DFT results

NbN (I41md) (-1.5% biaxial strain in the (001) plane) was studied in r2SCAN, where its V/N equals 10.6 Å³/atom. In the lab, unstrained NbN (Fm-3m) shows a volume of 10.50 Å³/atom (diffraction).

Within PBEsol, CaMg2Sb2 (P-3m1) (-1.2% uniaxial strain along [1-100]) is found to have a reciprocal of the direction-averaged inverse hole effective mass of 0.208 m₀, an E_strained − E_unstrained of 0.856 meV atom⁻¹ and an axial stress under uniaxial loading (tensile positive) of -0.825 GPa.

RuIr2Si6 (P-3m1) was studied in MACE-MPA-0 (machine-learned potential), where its V/N equals 15.6 Å³/atom.

PtIrSi2 (Pmn21) (+2% biaxial strain in the (001) plane, other dimensions held) was studied in LDA, where its calculated E_gap equals 0.00 eV.

SnGe (I-4m2) was studied in PET-MAD-S 1.6 (machine-learned potential), where its V/N equals 23.4 Å³/atom.

Within rev-vdW-DF2, NiSiF6 (P4/mmm) is found to have a density of 2.836 g/cm3, a ⟨dNN⟩ of 1.740 Å, a lattice parameter along the a axis of 3.652 Å, a lattice constant c of 8.813 Å and a ⟨dNN⟩ (Ni site, 4-fold coordination) of 1.826 Å.

HfNi2 (Fd-3m) (on the lattice of HfW2) was studied in PBEsol, where its largest atomic spin magnetic moment equals 0.000 Bohr magnetons.

Within r2SCAN, BaPd2As2 (P4/mmm) is found to have a DOS near EF (about ±0.2 eV) of 0.349 states/eV per atom.